HSE06 gives Pd5SnSi [P4/mmm] a formation energy of -0.80 eV per atom. r2SCAN predicts that antiperovskite La3InO [Pm-3m] (+2.25% uniaxial strain along [110]) has a volume of 26.6 Å³ per atom. HISS gives K2NaCuF6 [Fm-3m] a lowest optical phonon at the zone centre (negative if imaginary) of 21.24 cm⁻¹. HSE06 predicts that Ga2Al3O8 [C2/m] (biaxially strained by -1% in the (010) plane) has a calculated band gap of 0.00 eV. PBE0+SOC gives CsGeO6I [P312] a calculated band gap of 5.44 eV. PBEsol predicts that W3VC4 [P-6m2] has a phonon-limited resistivity at 300 K of 30.8 μΩ cm. MACE-MPA-0 (machine-learned potential) gives CsCl-type MnPd (biaxially strained by -1.2% in the (001) plane) (remark: not the ground state) a volume of 15.2 Å³ per atom. When unstrained MnPd (Pm-3m) is measured, the volume is 15.63 Å³/atom (diffraction). r2SCAN gives Ca4Ga2Al [R-3m] a lattice constant a of 5.156 Å, a lattice constant c of 25.33 Å, a density of 2.791 g/cm³ and a mean distance to the nearest neighbour of 3.146 Å. PET-MAD-S 1.6 (machine-learned potential) predicts that Cu2ZnSiSe4 [I-42m] has a mean lattice thermal conductivity at 300 K of 4.664 W/(m K), a lattice thermal conductivity across the c axis at 300 K of 4.689 W/(m K), a lattice thermal conductivity along the c axis at 300 K of 4.614 W/(m K) and a mean lattice thermal conductivity at 300 K with a single isotope of each element of 4.714 W/(m K). r2SCAN predicts that rock-salt NaBr has a lattice constant a of 5.948 Å, a density of 3.248 g/cm³, a mean distance to the nearest neighbour of 2.974 Å and a mean distance from Br to its 6 nearest neighbours of 2.974 Å. Experiment gives NaBr (Fm-3m) a = 5.973 Å (299 K, X-ray diffraction) and a density of 3.2 g/cm³ (cubic, 298 K). HSE06 gives rhombohedral BiFeO3 [R3c] (-2% biaxial strain in the (0001) plane) a calculated band gap of 3.56 eV. r2SCAN predicts that HfTaNbC3 [P3m1] has a volume of 11.6 Å³ per atom. PET-OMat-S (machine-learned potential) gives La2CoSn [R3m] a formation energy of -0.30 eV per atom. optB88-vdW gives MgCu2SiS2TeSe [P1] a volume of 22.5 Å³ per atom. PET-OMat-S (machine-learned potential) predicts that Ca10CuAg [I4/mmm] (-2.4% biaxial strain in the (110) plane) has a volume of 34.6 Å³ per atom. WC gives TaNb2Ga [P4/mmm] a volume of 16.9 Å³ per atom. PBEsol gives RbPbIrH6 [P3m1] a static dielectric constant of 20.5. r2SCAN+rVV10 predicts that Fr3TeSe [P-6] (remark: doubtful) has an electron effective mass of 0.48 electron masses. EAM (force field) gives MoNi5 [P-62m] an elastic constant C44 of 36.05 GPa, a Poisson's ratio (Hill average) of 0.355, a longitudinal speed of sound in a polycrystal of 4.819 km/s, a transverse speed of sound in a polycrystal of 2.287 km/s and an elastic Debye temperature of 338.2 K. AM05 predicts that HgCdSe2 [Pmc21] has a volume of 29.2 Å³ per atom. PET-OMat-S (machine-learned potential) predicts that BaGa [R-3m] (-1.5% uniaxial strain along [11-20]) has a lowest optical phonon at the zone centre (negative if imaginary) of 38.04 cm⁻¹. DD-RSH-CAM+SOC predicts that YAsO3 [R3m] has a calculated smallest direct gap of 7.227 eV. PBEsol gives La2PtSe [P4/mmm] (remark: without LO-TO splitting) a highest zone-center phonon of 174 cm⁻¹. TM predicts that SnCdS2 [C2] (remark: doubtful: it relaxed to a cell whose proportions differ from the given one's by over 8%) has a hole mass (harmonic mean over directions) of 0.439 m_e. HSE06 gives NbIr2Al [Fm-3m] a volume of 15.1 Å³ per atom. HSE06 predicts that Sr2Pt2Al [Immm] (remark: doubtful: it includes the strain energy of another functional's geometry) has a formation energy of -0.94 eV per atom. r2SCAN predicts that Nb2V2CN3 [Pm] has a lattice constant a of 5.217 Å, a lattice constant b of 3.055 Å, a lattice constant c of 5.280 Å, a density of 7.160 g/cm³, a mean distance to the nearest neighbour of 2.082 Å and a β of the conventional cell of 109.6 °. HSE06 gives chalcopyrite LiGaSe2 a highest zone-centre vibration of the computed cell of 337.7 cm⁻¹. HSE06 predicts that Pt4AgTiCu4 [Pmmm] (-4.5% biaxial strain in the (100) plane) has a volume of 13.8 Å³ per atom. vdW-DF2 predicts that Ti2W [I4/mmm] (biaxially strained by +1.5% in the (001) plane) has a density of states within about 0.2 eV of the Fermi level of 1.951 states/eV per atom, a mean Fermi velocity of 2.378 10⁵ m/s, an energy relative to the unstrained cell of 3.654 meV/atom and a mean in-plane stress, positive in tension of 1.988 GPa. PBEsol gives SnZn3Se4 [R3m] a volume of 25.2 Å³ per atom. r2SCAN gives BeZn3SeTeS2 [Pmm2] an electron effective mass of 0.25 electron masses.